Computed values

As measured, LiNbWO6 (P-421m) has a volume of 11.29 Å³/atom (diffraction). At the SevenNet-0 (machine-learned potential) level, LiNbWO6 in R3 shows an average volume per atom of 12 Å³/atom.

Experiment gives unstrained Y2Si2O7 (C2/m) a volume of 12.91 Å³/atom (100 K, diffraction). According to PBEsol, beta-Y2Si2O7 in C2/m (+1.5% biaxial strain in the (100) plane) has an average volume per atom of 13 Å³/atom.

According to SevenNet-0 (machine-learned potential), LaSiGeTaO8 in I-4m2, No. 119 has an average volume per atom of 13 Å³/atom.

Measurements on MnSb (P63/mmc) find a volume of 21.26 Å³/atom (diffraction). At the PBE level, NiAs-type MnSb in P63/mmc (no spin) shows an average volume per atom of 18 Å³/atom.

According to PBE, Co3PdSi4 in R3, No. 146 has an average volume per atom of 12 Å³/atom.

According to LDA, La2Se3 (lanthanum(III) selenide) in R-3m, No. 166 has an average volume per atom of 31 Å³/atom.

According to PBEsol, anti-K2NiF4-type Ba4As2O has an average volume per atom of 32 Å³/atom.

According to PBEsol, Cs2SBrF6 in Fm-3m, No. 225 has an average volume per atom of 21 Å³/atom.

According to PBEsol, Sn5Si6 in C2/c, No. 15 (at 8 GPa) has an average volume per atom of 19 Å³/atom.

According to PBEsol, Ti2ZrCN2 in P3m1, No. 156 has an average volume per atom of 10 Å³/atom.

At the PBEsol level, LaYH6O6 in P-6 shows an average volume per atom of 9 Å³/atom.

At the Stillinger-Weber (force field) level, CdZn2SSe2 in P3m1, No. 156 (at 1.5 GPa) shows an average volume per atom of 23 Å³/atom.

At the optB88-vdW level, TaZrN2 in P3m1, No. 156 shows an average volume per atom of 14 Å³/atom.

At the PBEsol level, BaGdSi4 in Immm shows an average volume per atom of 22 Å³/atom.

As measured, BaSnO3 (Pm-3m) has a volume of 13.87 Å³/atom (diffraction). At the LDA level, cubic BaSnO3 in Pm-3m (remark: doubtful: the pseudopotential, basis or grid may have caused an error) shows an average volume per atom of 14 Å³/atom.

At the PBEsol level, LaDyAl2O6 in R32, No. 155 shows an average volume per atom of 10 Å³/atom.

At the MACE-MPA-0 (machine-learned potential) level, Ta2Si (ditantalum silicide) in I4/mcm, No. 140 shows an average volume per atom of 16 Å³/atom.

At the PET-OMat-S (machine-learned potential) level, ordered Ta0.5Nb0.5C in P4/mmm, No. 123 (+1% biaxial strain in the (110) plane) shows an average volume per atom of 12 Å³/atom.

At the PBEsol level, ordered Ta0.5Nb0.5As0.25P0.75 in C2, No. 5 shows an average volume per atom of 16 Å³/atom.

According to r²SCAN, GaB4N5 in R3m, No. 160 (+1% biaxial strain in the (10-10) plane) has an average volume per atom of 7 Å³/atom.

According to PBE, SnWO5 in Pmn21, No. 31 (-2% biaxial strain in the (001) plane) has an average volume per atom of 14 Å³/atom.

According to PBE, Na2PdI6 in Fm-3m has an average volume per atom of 38 Å³/atom.

At the optB88-vdW level, WMoTe4 in P-6m2 shows an average volume per atom of 27 Å³/atom.

At the r²SCAN level, BaCd2P2 in P-3m1, No. 164 shows an average volume per atom of 26 Å³/atom.

At the PBE level, Sc2BiAlO6 in R3, No. 146 shows an average volume per atom of 12 Å³/atom.

At the r2SCAN+D3(BJ) level, InB7N8 in Imm2, No. 44 shows an average volume per atom of 10 Å³/atom.

According to PBE, BaSrTi2O6 in Imm2 has an average volume per atom of 13 Å³/atom.

At the PBEsol level, Fe6AgNi in P-6m2, No. 187 shows an average volume per atom of 11 Å³/atom.

At the LDA level, Ge2SbAlTe5 in P3m1 shows an average volume per atom of 27 Å³/atom.

According to PBEsol, HfZr2VO8 in Amm2 has an average volume per atom of 11 Å³/atom.

At the PET-OMAD-S (machine-learned potential) level, Ru5Pt in P-6m2, No. 187 (+0.75% biaxial strain in the (0001) plane) shows an average volume per atom of 14 Å³/atom.

At the SevenNet-l3i5 (machine-learned potential) level, ordered Ba0.5Sr0.5ZrO3 in Imm2, No. 44 (+1.2% uniaxial strain along [001]) shows an average volume per atom of 15 Å³/atom.